DFT results

With DFT-HSE06, we obtain for Ta3B2 (P4/mbm, No. 127) (+1.5% [100] uniaxial strain) a calculated band gap of 0.00 eV. Calculations on Pb2YNbO6 (C2/m, No. 12) with TM yield a calculated band gap of 2.06 eV. With DFT-r2SCAN, we obtain for GaAl2B2P5 (R3m, No. 160) an E_onset (α = 10 μm⁻¹) of 3.140 eV, a reflectance at 589 nm of 28.81 %, an index of refraction at 589 nm of 3.316, an extinction coefficient k at 589 nm of 0.047, an index of refraction at 193 nm of 1.888 and an extinction coefficient k at 193 nm of 3.107. Calculations on Zr4NbGa3 (I4/mmm) with MACE-MPA-0 (machine-learned potential) yield an E_form of -0.40 eV per atom. With DFT-PBEsol, we obtain for Cs4CdZnGe2 (C2/m, No. 12) a volume of 38.2 A^3/atom. Calculations on ZrTa4Mo (Amm2, No. 38) (+3% biaxial strain parallel to (010), zero out-of-plane strain) with DFT-r2SCAN yield a mean density of states in a window of roughly ±0.2 eV centred on EF of 1.301 states/eV per atom, an energy relative to the unstrained structure of 36.82 meV atom⁻¹ and a mean biaxial stress (tension positive) of 10.09 GPa. With r2SCAN-L, we obtain for Mg3Pd4Hg2 (P-3m1, No. 164) an E_form of -0.41 eV per atom. With DFT-HSE06, we obtain for Mg2P2O7 (P21/c) (on the lattice of Fe2P2O7) a calculated band gap of 7.16 eV. Experiment gives unstrained CaO (Fm-3m) a band gap of 7.0 eV. Calculations on rock-salt CaO (Fm-3m) (-2.4% uniaxial strain along [110]) with PBE0 yield a calculated band gap of 5.96 eV. Calculations on chrysene (C18H12) (at 1.5 GPa) with rVV10 yield a directional harmonic mean hole mass ⟨1/mh*⟩⁻¹ of 1.628 mₑ. With TPSS, we obtain for NbMo (Imm2, No. 44) a mean density of states in a window of roughly ±0.2 eV centred on EF of 0.630 states/eV per atom. Calculations on NbC (niobium monocarbide) (P-6m2, No. 187) with DFT-PBEsol yield a mean density of states in a window of roughly ±0.2 eV centred on EF of 0.813 states/eV per atom and a ⟨vF⟩ of 3.684 10⁵ m/s. Calculations on Cd2Mg3S3Se2 (Imm2, No. 44) with RS-DDH yield a calculated direct band gap of 3.273 eV. Calculations on Mn7Ni (Pmmm, No. 47) with MEAM (force field) yield a volume of 12.3 A^3/atom. Calculations on BiHf5N4 (C2/m) with PET-OMat-S (machine-learned potential) yield a volume of 16.1 A^3/atom. Calculations on Sc3Co4Cu (R-3m) with MS1 yield a mean density of states in a window of roughly ±0.2 eV centred on EF of 0.661 states/eV per atom. Calculations on BaPb3 (R-3m, No. 166) (-1.6% (0001) biaxial strain) with PET-OMat-S (machine-learned potential) yield an energy relative to the unstrained structure of 3.426 meV atom⁻¹ and a mean biaxial stress (tension positive) of -1.048 GPa. Calculations on YHfNi2 (P4/mmm) with MACE-MPA-0 (machine-learned potential) (remark: without LO-TO splitting) yield a highest phonon wavenumber at q = 0 (without LO–TO splitting) of 162 cm⁻¹. Calculations on In2PAs (P-4m2, No. 115) with optB88-vdW (remark: without LO-TO splitting) yield a highest phonon wavenumber at q = 0 (without LO–TO splitting) of 301 cm⁻¹. With DFT-HSE06, we obtain for Ca2UP2O10 (C2/m) a calculated direct band gap of 4.136 eV. Calculations on BaMnOsO6 (P312, No. 149) (-1.5% (0001) biaxial strain) with PBEsol+U yield a largest local magnetic moment (spin contribution) of 3.021 μ_B. Calculations on In4PAs2Sb (I-4, No. 82) with PET-OMAD-S (machine-learned potential) yield an elastic tensor component C44 of 33.06 GPa, a Poisson's ratio from the Hill-averaged bulk and shear moduli of 0.298, an empirically estimated Vickers hardness of 3.732 GPa, a polycrystalline P-wave velocity of 3.963 km s⁻¹, a polycrystalline transverse sound velocity of 2.127 km s⁻¹ and a θD from elastic constants of 230.3 K. With MACE-MPA-0 (machine-learned potential), we obtain for CoPtNi4Al8 (P2/m, No. 10) a frequency of the lowest Γ-point optical mode (negative values denote imaginary frequencies) of 101.0 cm⁻¹. Calculations on Fe5CoZn2 (Pbam, No. 55) with DFT-PBEsol yield a reflectance at 589 nm of 65.55 %, an index of refraction at 589 nm of 2.668, an extinction coefficient k at 589 nm of 4.186, an index of refraction at 193 nm of 1.327 and an extinction coefficient k at 193 nm of 1.712.